LiCa2C3H (P4/mbm): calculated and measured properties

Volume: calculated: GGA-PBE 12.48 Å³/atom; r²SCAN+rVV10 12.25 Å³/atom; r²SCAN 12.35 Å³/atom | lab: 12.48 Å³/atom (150 K, diffraction)